Computed values

ordered Ba0.5Ca0.5CoO4 (space group C2) (on the lattice of BaCaIr2O8) was studied in DFT-HSE06, where its net magnetic moment μ equals 0.2 μ_B/atom.

Within DFT-HSE06, In4Al3P6Sb (space group R3m) (on the lattice of In4Ga3P6Sb) is found to have a calculated E_g (direct) of 1.166 eV.

SnTe2 (space group P6_3mc) was studied in rev-vdW-DF2, where its cell volume per atom equals 31 Å³ per atom.

VAu3 (space group Pm-3m) (spins up-up-down-down) was studied in DFT-PBEsol, where its mean distance to the closest neighbouring atom equals 2.863 angstrom.

Within PBEsol+DMFT, FeOBr (space group P2/c) is found to have a long-time d-shell moment in the paramagnet (maximum over sites) of 4.733 Bohr magnetons and a largest unscreened (instantaneous) d-shell local moment of 4.757 Bohr magnetons.

Hf3VN (space group Pm-3m) (on the lattice of Hf3TaN) was studied in TM, where its mean density of states in a window of roughly ±0.2 eV centred on E_F equals 0.762 states/eV per atom and its maximum spin magnetic moment on a single atom equals 0.003 Bohr magnetons.

Within DFT-PBEsol, Na2NiO2 (space group Immm) (-1.5% biaxial strain in the (100) plane) is found to have a calculated E_g of 0.6 eV.

InGaAlAs3 (space group P3m1) was studied in DFT-r2SCAN, where its average electron effective mass equals 0.06 m_e.

Nb3TeSe5 (space group Cm) was studied in r2SCAN+D3(BJ), where its formation energy from the elements equals -0.9 eV per atom.

TiTaCu5Pt (space group Pmm2) (-2.4% biaxial strain in the (001) plane) was studied in DFT-r2SCAN, where its longest Ta–neighbour distance in the first coordination sphere equals 2.778 angstrom and its out-of-plane strain ε_⊥ for the (001) orientation equals 2.726 %.

Within GAM, S (space group C2/m) (at 4 GPa) is found to have a calculated E_g (direct) of 1.005 eV.

Within DFT-r2SCAN, La2MnCo3P4 (space group P-4m2) is found to have a cell volume per atom of 15 Å³ per atom.

Within PET-OMat-S (machine-learned potential), Au2InSn (space group Cm) is found to have a cell volume per atom of 24 Å³ per atom.

ordered Ir3Sn0.5Ge0.5 (space group P4_2/mcm) was studied in vdW-DF-C09 (remark: doubtful: it includes the strain energy of another functional's geometry), where its energy relative to the I-42m ordering equals 14.07 meV atom⁻¹.

GeP2 (space group Pa-3) was studied in HSEsol, where its mean density of states in a window of roughly ±0.4 eV centred on E_F equals 0.184 states/eV per atom.

V2Sn3SSe9 (space group P3m1) (on the lattice of Ta2Sn3SSe9) was studied in PBEsol+DMFT, where its calculated E_g equals 0.0 eV.

Within HSE12s, MnVSe3 (space group P2_1/m) is found to have a calculated E_g of 0.0 eV.

RuFeCoGa (space group F-43m) was studied in PBEsol+SOC, where its net magnetic moment μ equals 1.1 μ_B/atom.

AgSnSb (space group P3m1) (+1% biaxial strain in the (0001) plane) was studied in LAK, where its cell volume per atom equals 29 Å³ per atom.

Within DFT (LDA), SnSiO3 (space group P2/c) is found to have a calculated E_g (direct) of 2.450 eV.

Within MACE-MPA-0 (machine-learned potential), Sc3TiAl2O9 (space group P-3m1) is found to have a lowest ω_opt(Γ) (< 0 if imaginary) of -317.9 1/cm.

HfWTi3C5 (space group R3m) was studied in mBEEF, where its mean density of states in a window of roughly ±0.2 eV centred on E_F equals 0.214 states/eV per atom.

Co4PdRu3 (space group P-6m2) was studied in MACE-MPA-0 (machine-learned potential) (remark: not the ground state), where its lowest ω_opt(Γ) (< 0 if imaginary) equals 93.10 1/cm.

Y3RhAgPdGa3 (space group P-6) (-0.75% uniaxial strain along [11-20]) was studied in DFT-PBEsol, where its mean density of states in a window of roughly ±0.2 eV centred on E_F equals 0.796 states/eV per atom, its energy relative to the unstrained structure equals 0.173 meV atom⁻¹ and its axial stress under uniaxial loading (tensile positive) equals -0.548 GPa.

Hf2CAs (space group P63/mmc) was studied in HISS, where its mean density of states in a window of roughly ±0.2 eV centred on E_F equals 0.336 states/eV per atom.

Within DFT-HSE06, Cu3Ge (space group Pm-3m) is found to have a calculated E_g of 0.0 eV.

Within PET-OMAD-S (machine-learned potential), V3Mo4 (space group I4/mmm) (+1.5% biaxial strain in the (110) plane, other dimensions held) is found to have an energy relative to the unstrained structure of 9.337 meV atom⁻¹ and an average in-plane normal stress (+ tensile, − compressive) of 6.764 GPa.

LiTlTiF6 (space group P312) (-1.5% biaxial strain in the (0001) plane) was studied in DD-r2SCANH, where its calculated E_g (direct) equals 7.388 eV.

chalcopyrite MgSiP2 (space group I-42d) (+1% uniaxial strain along [100]) was studied in DFT-HSE06, where its lattice parameter c equals 10.09 angstrom, its ρ equals 2.285 g/cc, its mean distance to the closest neighbouring atom equals 2.322 angstrom, its d_min(P–first shell) equals 2.247 angstrom, its longest P–neighbour distance in the first coordination sphere equals 2.249 angstrom and its average Poisson strain equals -0.379 %. Experiment gives unstrained MgSiP2 (I-42d) a = 5.72, c = 10.11 Å. Experiment gives unstrained MgSiP2 (chalcopyrite, I-42d) a density of 2.3 g/cm³ (298 K, X-ray).

Ca2V2Ni11Pd (space group I4/mmm) (at 4 GPa) was studied in DFT-r2SCAN, where its ΔV/V equals -2.536 %.

Within PET-OMat-S (machine-learned potential), Sc2RuNi (space group Fm-3m) is found to have an incompressibility of 123 GPa.

Within DFT-PBEsol, Ru2Ir3Co (space group Amm2) (-2% uniaxial strain along [100]) is found to have a cell volume per atom of 13 Å³ per atom.